DFT results

With PBEsol, we obtain for tetragonal U4Te3O4 [I4/mmm] (+4.5% uniaxial strain along [001], other dimensions held) a maximum local spin moment of 1.900 μB, a strain energy of 7.379 meV per atom and a σ (uniaxial, tension positive) of 1.869 GPa. With PBEsol, we obtain for A-type Gd2O3 (-1.6% biaxial strain in the (11-20) plane) a maximum local spin moment of 6.777 μB, a strain energy of 4.478 meV per atom and an average in-plane stress (σ_xx + σ_yy)/2 (tensile > 0) of -3.043 GPa. Experiment gives La2Fe2O3S2 (anti-Sr2MnO2Mn2Sb2 type, tetragonal, I4/mmm) an ordered moment of 3.3 μB (for Fe, 1.8 K, neutron powder diffraction). Calculations on tetragonal La2Fe2O3S2 [I4/mmm] (spins alternating (101) planes) with HSE06 yield a maximum local spin moment of 3.527 μB. With vdW-DF-cx, we obtain for rhombohedral CaLa2MnO6 [R-3] a maximum local spin moment of 2.588 μB. Calculations on trigonal Ho2CN2O2 [P-3m1] (at 5 GPa) with PBEsol yield a maximum local spin moment of 3.841 μB. In the lab, MnTe2 (cubic, Pa-3) shows an ordered moment of 5 μB (for Mn, 4.2 K). Calculations on hexagonal MnTe2 [P6_3mc] with HSE06 yield a maximum local spin moment of 3.983 μB. Calculations on hexagonal RbFeZn3F9 [P-6c2] with PBE+U yield a maximum local spin moment of 3.790 μB. With PBEsol, we obtain for rhombohedral Eu3SnZnTe5 [R3m] (+3% biaxial strain in the (0001) plane, other dimensions held) a maximum local spin moment of 6.870 μB, a strain energy of 14.57 meV per atom and an average in-plane stress (σ_xx + σ_yy)/2 (tensile > 0) of 2.380 GPa. Calculations on rhombohedral AlCuF6 [R-3] with HSE06 yield a maximum local spin moment of 1.275 μB. With HSE06, we obtain for rhombohedral MnGe3Te4 [R-3m] a maximum local spin moment of 4.484 μB. Calculations on tetragonal NiNb2O6 [P4_2/mnm] with r2SCAN yield a maximum local spin moment of 1.659 μB and an energy difference ΔE with respect to the Cmmm ordered configuration of -35.67 meV per atom. With HSE06, we obtain for orthorhombic Hf2TiVO8 [Immm] a maximum local spin moment of 1.001 μB. Calculations on Fe2KSe2 [I4/mmm] with HSE06 yield a maximum local spin moment of 3.239 μB. With r2SCAN, we obtain for monoclinic KRuO3 [P2_1/c] (+1% biaxial strain in the (001) plane) (remark: doubtful: two programs disagree under PBEsol) a maximum local spin moment of 0.492 μB and a strain energy of 0.645 meV per atom. Calculations on brannerite UTi2O6 with PBEsol+SOC yield a maximum local spin moment of 1.316 μB and a maximum magnitude of the site-projected orbital moment of 2.258 μB. With HSE12s, we obtain for trigonal SrFeCr2O8 [P-3m1] (+1% uniaxial strain along [11-20]) a maximum local spin moment of 4.254 μB.